First-principles data

chalcopyrite zinc silicon phosphide, Pt<sub>Zn</sub> defect, 25% Pt
functional: PBEsol
computed widest gap near the Fermi level: 0.619 eV
computed gap between filled and empty levels: 0.000 eV
experimental value: ZnSiP2 (chalcopyrite, I-42d): band gap = 2.13 eV (300 K, pseudodirect, undoped)

Y3Ni6Al2 [Im-3m], Zn substituting for Al, 1 in 8
functional: r²SCAN+SOC
substitution energy: 0.6 eV

AgGaOS (110) [#14], 9.2 Å film
functional: revTPSS
remark: doubtful: it includes the strain energy of another functional's geometry
surface energy: 0.3 J/m2

ScZrCoSi<sub>2</sub> [#12], Vac<sub>Zr</sub> (q = 0) defect, 30-atom cell, from the pure elements
functional: HSE06
remark: doubtful: it includes the strain energy of another functional's geometry
formation energy: 4.4 eV

Pd<sub>2</sub>Au<sub>2</sub>Ag<sub>3</sub> (110) [#12], 11.0 Å film
functional: r²SCAN+SOC
work function: 4.8 eV

Fe10CoNi [P-1]
functional: TM
remark: doubtful: it includes the strain energy of another functional's geometry
formation energy: 0.0 eV/atom

α-magnesium sesquicarbide, Li<sub>Mg</sub> defect, 1 in 16
functional: r²SCAN+D3(BJ)-ATM
remark: doubtful: the moment doesn't fit the electron count, so bands are partly filled on this k-mesh
computed widest gap near the Fermi level: 1.708 eV
computed gap between filled and empty levels: 0.000 eV

Y2CuGa [P4/mmm], (110) surface, 4.9 Å film
functional: LDA
density of states within about 0.2 eV of the Fermi level: 1.200 states/eV per atom

BaSrO<sub>2</sub> (11-20) [#187], 5.5 Å film
functional: r2SCAN
surface energy: 0.9 J/m2

Fr2SnI4, (100) film, about 12 Å thick (on the ordered crystal's own axes)
functional: HISS
ionization potential: 5.1 eV

rhombohedral Au3 K1 Li1 Na1 P2 [R3m]
functional: vdW-DF-cx
remark: doubtful: the gap is so narrow that the bands may be inverted
electron effective mass: 0.24 m_e

Ag2TeI6 [R-3]
functional: r²SCAN+D3(BJ)
elastic constant C33: 20.93 GPa
elastic constant C44: 5.97 GPa
Poisson's ratio (Hill average): 0.299

SrMgZn<sub>2</sub>F<sub>8</sub> (010) [#65], 3.5 Å film
functional: HSEsol
electron affinity: 2.6 eV

TaV5C4, (100) film, about 12 Å thick (on the ordered crystal's own axes)
functional: r2SCAN
density of states within about 0.2 eV of the Fermi level: 0.779 states/eV per atom

Pt<sub>5</sub>AgSi [#123], Al<sub>Si</sub> defect, 1 in 4
functional: PBEsol
substitution energy: 0.5 eV

SnGeS2Se2 [P21/m], In substituting for Sn, 1 in 4
functional: r2SCAN
remark: doubtful: the moment doesn't fit the electron count, so bands are partly filled on this k-mesh
net spin moment of the cell: 0.778 μB
largest spin moment on one atom: 0.196 μB

CaAg<sub>2</sub>In (10-10) [#194], 4.1 Å film
functional: r2SCAN
surface energy: 1.0 J/m2

Ga<sub>3</sub>Al<sub>5</sub>N<sub>4</sub>P<sub>4</sub> [#6], Vac<sub>P</sub> (q = 0) defect (site 1 of 4), 32-atom cell, from the pure elements
functional: PBEsol
formation energy: 2.6 eV

Ta<sub>3</sub>W<sub>2</sub>Mo, slab cut parallel to the (100) plane, about 8 Å thick (on the ordered crystal's own axes), with Ru for the outermost W
functional: HSE06
work function: 4.0 eV

Cd<sub>3</sub>Hg<sub>2</sub>S<sub>4</sub>Te [#44]
functional: LDA
computed gap between filled and empty levels: 0.017 eV

MgNiSi (100) [#129], 7.7 Å film
functional: LDA
remark: doubtful: it includes the strain energy of another functional's geometry
surface energy: 1.4 J/m2

GaFe<sub>3</sub>N<sub>4</sub> [#215]
functional: HSE06
remark: doubtful: a missing or small moment may come from starting with too little spin, or none
computed band gap: 0.0 eV

Ti<sub>3</sub>NiGe<sub>2</sub>Si<sub>2</sub> [#6], Mo<sub>Ti</sub> defect (6-fold site), 1 in 12
functional: HSE06
substitution energy: 0.7 eV

Cd2Zn5S5Se2 [R3m], neutral Zn vacancy (site 1 of 5), 42-atom cell, from the pure elements
functional: SevenNet-0 (machine-learned potential)
formation energy: 3.4 eV

C54 TiSi2 [Fddd], Rh substituting for Ti, 25% Rh
functional: r²SCAN+SOC
density of states within about 0.4 eV of the Fermi level: 0.345 states/eV per atom

Pt<sub>5</sub>PdCu<sub>4</sub> (110) [#123], 7.7 Å film
functional: optB88-vdW
remark: doubtful
density of states within about 0.2 eV of the Fermi level: 1.086 states/eV per atom

Sr<sub>2</sub>MgSb<sub>2</sub> [#36]
functional: PBEsol
electron effective mass: 0.28 m_e

Au<sub>3</sub>Ag<sub>3</sub>Al<sub>2</sub> [#189]
functional: EAM (force field)
remark: without LO-TO splitting
highest zone-center phonon: 251 cm-1

MgZnO<sub>2</sub> [#122], under +0.75% of biaxial strain in the (001) plane
functional: r2SCAN
computed widest gap near the Fermi level: 2.530 eV
computed gap between filled and empty levels: 2.530 eV
experimental value: MgZnO2 (alloy, P63mc): band gap = 4.5 eV (film)

NbBSe [R-3m]
functional: MS-PBEl
density of states within about 0.2 eV of the Fermi level: 0.223 states/eV per atom

Pt9ZnSn2 [P4/mmm], Pb substituting for Sn, 1 in 8
functional: HSE06
density of states within about 0.4 eV of the Fermi level: 0.435 states/eV per atom

SnTaO<sub>3</sub> [#5]
functional: r2SCAN
lattice constant a: 5.320 Å
lattice constant b: 9.186 Å
lattice constant c: 7.054 Å
density: 6.886 g/cm³
mean distance to the nearest neighbour: 2.033 Å
β of the conventional cell: 103.4 °